| Compound | Symmetry | Case | Theory | Remark | Result | experiment |
|---|---|---|---|---|---|---|
| AgCrSnSe₂S₂ | Imm2 | - | DFT-r2SCAN | - | vibrational Helmholtz energy A_vib at 50 K 32 meV per atom; vibrational Helmholtz energy A_vib at 100 K 28 meV per atom; vibrational Helmholtz energy A_vib at 200 K 9 meV per atom; vibrational Helmholtz energy A_vib at 298 K -21 meV per atom; vibrational Helmholtz energy A_vib at 600 K -154 meV per atom; vibrational Helmholtz energy A_vib at 1000 K -390 meV per atom | - |
| Sr₃GeO₅ | P4/ncc | T/K = 600 | DFT-r2SCAN | - | ω at 50% κ_ph accumulation (100 nm grains) 61 cm^-1; ω at 90% κ_ph accumulation (100 nm grains) 192 cm^-1 | - |
| ZnAl₄As₄Se | R3m | - | DFT-r2SCAN | signs depend on the cell's orientation | electro-optical coefficient r33 -1.31 pm/V; electro-optical coefficient r22 1.04 pm/V; electro-optical coefficient r51 0.88 pm/V; electro-optical coefficient r13 0.88 pm/V | - |
| BiBO₃ | P2₁/c | negative charge carriers (e⁻) | HSE06+SOC | - | Seebeck coefficient at room temperature and a carrier concentration of 1e+18 cm⁻³ -725 μV K⁻¹; Seebeck coefficient at room temperature and a carrier concentration of 1e+19 cm⁻³ -527 μV K⁻¹; Seebeck coefficient at room temperature and a carrier concentration of 1e+20 cm⁻³ -332 μV K⁻¹; Seebeck coefficient at room temperature and a carrier concentration of 1e+21 cm⁻³ -152 μV K⁻¹ | - |
| pyroxene-type BiGaO₃ | - | T/K = 300 | DFT-r2SCAN | - | median speed of heat-carrying phonons along the lowest-κ direction 1.3 km/s; median phonon lifetime (heat-carrying modes, minimum-κ direction) 8.7 ps | - |
| Ca₂BiMnO₆ | Cmc2₁ | T/K = 300 | r2SCAN+U | - | median phonon mean free path for heat conduction 22 nm; κ-weighted median phonon speed 2.5 km/s; median τ of heat-carrying phonons 8.2 ps | - |
| Cd2AsCl2 | P21/c | - | DFT-HSE06 | - | electronic contribution to the dielectric constant 5.07; refraction index 2.25; birefringence 0.017; reflectivity below the band gap 0.148; electronic dipole polarizability 17.5 Å³ per formula unit | - |
| MgCdSe₂ | I4̄2d | - | r2SCAN+rVV10 and r2SCAN | signs depend on the cell's orientation | piezoelectric stress constant (e14) 0.24 C/m²; piezoelectric stress constant (e36) 0.22 C/m² | - |
| Ag3VSe3S | R3m | - | r2SCAN+rVV10 and r2SCAN | - | hole Fröhlich parameter α_h 0.291; h⁺ polaron binding energy 6.5 meV; hole polaron effective mass 0.69 m₀; effective LO phonon energy ħω_LO 22 meV | - |
| Cu₇Si | Fm3̄m | - | DFT-r2SCAN | - | Raman efficiency (strongest line) 0 ×10⁻⁹ per cm per sr; Raman scattering efficiency dS/dΩ summed over all modes 0 ×10⁻⁹ per cm per sr | - |
| RbNdTe2 | R-3m | at 300 K | r2SCAN+rVV10 | - | ω at 50% κ_ph accumulation (100 nm grains) 52 cm^-1; ω at 90% κ_ph accumulation (100 nm grains) 98 cm^-1 | - |
| Cs₂Li₁₄Pb₃O₁₄ | Immm | - | DFT-r2SCAN | - | strongest infrared line wavenumber 454 cm^-1; highest infrared intensity among the vibrational modes 2509 km/mol; total infrared absorption intensity 17606 km/mol; maximum polar-mode LO frequency ω_LO 679 cm^-1 | - |
| L12 Pt3In | Pm-3m | - | PBEsol+SOC | - | λ 0.37; percentage of the electron-phonon coupling constant λ from the three lowest branches 42 %; SC transition temperature (Tc) 0.12 K; anisotropic superconducting transition temperature 0.13 K; T_c^McMillan 0.13 K; T_c^AD 0.13 K | - |
| Magnéli phase V₅O₉ | - | - | r2SCAN+U | - | atomic volume 10 Å3/atom | volume = 10.09 Å³/atom (diffraction) |
| SrP | P6̄2m | T/K = 300 | r2SCAN+rVV10 | - | median phonon mean free path for heat conduction 43 nm; κ-weighted median phonon speed 2.7 km/s; median τ of heat-carrying phonons 13 ps | - |
| CdZnSn₂Sb₄ | I4̄ | T/K = 300 | r2SCAN+rVV10 | - | phonon thermal conductivity (κ_ph) 7.1 W/(m K); isotopically pure lattice thermal conductivity 7.2 W/(m K); κ_lat (grain size 100 nm) 3.1 W/(m K); lattice thermal diffusivity 5.8 mm²/s; ρc_v 1.22 MJ/(m³ K); anharmonic phonon line width in % of frequency (heat-capacity-weighted average) 1.2 | - |
| Ta₃SBr₇ | Cm | negative charge carriers (e⁻) | HSE06+SOC | - | maximum power factor divided by relaxation time at room temperature 9.7 ×10¹⁰ W/(m K² s); maximum power factor divided by relaxation time at 600 K 12 ×10¹⁰ W/(m K² s); maximum power factor divided by relaxation time at 900 K 11 ×10¹⁰ W/(m K² s) | - |
| Bi₃AsTe₆ | R3m | - | r2SCAN+rVV10 | - | highest phonon frequency ω_max 176 cm^-1; highest LO phonon frequency at Γ 176 cm^-1; first moment of the normalized phonon density of states 85 cm^-1; Debye temperature from the first moment of the phonon density of states 163 K; maximum phonon gap 0 cm^-1; zero-point energy 15.8 meV per atom | - |
| BaCaAs₂O₇ | P1̄ | - | DFT-r2SCAN | - | strongest infrared line wavenumber 747 cm^-1; highest infrared intensity among the vibrational modes 762 km/mol; total infrared absorption intensity 5662 km/mol; maximum polar-mode LO frequency ω_LO 941 cm^-1 | - |
| KBiW2O8 | C2/c | - | DFT-r2SCAN | - | vibrational Helmholtz energy A_vib at 50 K 64 meV per atom; vibrational Helmholtz energy A_vib at 100 K 61 meV per atom; vibrational Helmholtz energy A_vib at 200 K 48 meV per atom; vibrational Helmholtz energy A_vib at 298 K 28 meV per atom; vibrational Helmholtz energy A_vib at 600 K -71 meV per atom; vibrational Helmholtz energy A_vib at 1000 K -258 meV per atom | - |
| CsK₂Yb(PO₄)₂ | P3̄m1 | - | DFT-r2SCAN | - | constant-volume specific heat capacity at 298 K 0.446 J/g·K | - |
| Pt2SnSe6 | C2/m | - | r2SCAN+rVV10 | - | per-axis rms displacement of Pt atoms from equilibrium at 298 K 0.076 Å; per-axis rms displacement of Sn atoms from equilibrium at 298 K 0.096 Å; per-axis rms displacement of Se atoms from equilibrium at 298 K 0.089 Å | - |
| Zn₂Mo₃O₈ | P6₃mc | - | r2SCAN and r2SCAN+U | - | refractive index n_⊥ for polarisation normal to c 2.659; index of refraction for c-polarized light 2.124 | - |
| ZrSe₃ | Cmcm | - | r2SCAN+rVV10 | has imaginary modes | largest imaginary phonon frequency -14 cm^-1; highest phonon frequency ω_max 315 cm^-1; highest LO phonon frequency at Γ 303 cm^-1 | - |
| BiAsS₃ | Pnma | - | r2SCAN+SOC | The undoped crystal's own electrons and holes change the coefficient by 10 μV/K or more up to 10¹⁹ per cm³ at 900 K, and the second set's often at heavier doping and lower temperature too. Those values hang on the gap, and on giving electrons and holes the same relaxation time. r2SCAN usually makes a gap too narrow. HSE06 gives these bands a gap of 1.29 eV | S (undoped, τ ∝ 1/DOS, 600 K) -734 μV K⁻¹; S (undoped, τ ∝ 1/DOS, 900 K) -491 μV K⁻¹ | - |
| HfTa2C3 | Immm | - | PBEsol+SOC | - | temperature coefficient of resistivity at room temperature 0.43 % per K; specific electrical resistance at 77 K 2.1 micro-ohm cm; ρ_wire (8 nm, 300 K, best of three axes) 21 micro-ohm cm; electronic mean free path λ at room temperature weighted by contribution to the current 6.1 nm; Drude lifetime τ_D at room temperature 6.9 fs; electron thermal conductivity k_e at room temperature (WF law) 46 W/(m K) | - |
| Sc₃Hf₅N₈ | R3̄m | - | DFT-r2SCAN | - | Sc-projected mean phonon frequency 270 cm^-1; Hf-projected mean phonon frequency 146 cm^-1; N-projected mean phonon frequency 499 cm^-1 | - |
| Sc₅Ge₃ | P6₃/mcm | - | DFT-r2SCAN | - | orientation-averaged linear expansion coefficient α(300 K) 10.7 ppm/°C; mean coefficient of linear thermal expansion from 300 to 1000 K 11.5 ppm/°C; full-QHA average linear expansion coefficient α at room temperature 11.2 ppm/°C; thermal expansivity due to electrons 0.2 ppm/°C; Gruneisen constant at room temperature 1.44; thermal pressure coefficient at room temperature 2.8 MPa/K | - |
| matlockite (PbClF) | - | - | DFT-r2SCAN | - | computed band gap E_g 3.9 eV | band gap = 5.2 eV (single crystal, reflection spectroscopy) |
| AgSeF₅ | Cc | negative charge carriers (e⁻) | HSE06+SOC | - | Seebeck coefficient at room temperature and a carrier concentration of 1e+18 cm⁻³ -593 μV K⁻¹; Seebeck coefficient at room temperature and a carrier concentration of 1e+19 cm⁻³ -395 μV K⁻¹; Seebeck coefficient at room temperature and a carrier concentration of 1e+20 cm⁻³ -205 μV K⁻¹; Seebeck coefficient at room temperature and a carrier concentration of 1e+21 cm⁻³ -64 μV K⁻¹ | - |
| SrZrF₆ | Cmme | free holes | r2SCAN+SOC | - | Seebeck coefficient at room temperature and a carrier concentration of 1e+18 cm⁻³ 700 μV K⁻¹; Seebeck coefficient at room temperature and a carrier concentration of 1e+19 cm⁻³ 502 μV K⁻¹; Seebeck coefficient at room temperature and a carrier concentration of 1e+20 cm⁻³ 309 μV K⁻¹; Seebeck coefficient at room temperature and a carrier concentration of 1e+21 cm⁻³ 146 μV K⁻¹ | - |
| Co₂MnSe₄ | C2/m | - | DFT-r2SCAN | - | mean on-site interatomic force constant (IFC) for Co 172 N/m; mean on-site interatomic force constant (IFC) for Mn 76 N/m; mean on-site interatomic force constant (IFC) for Se 126 N/m | - |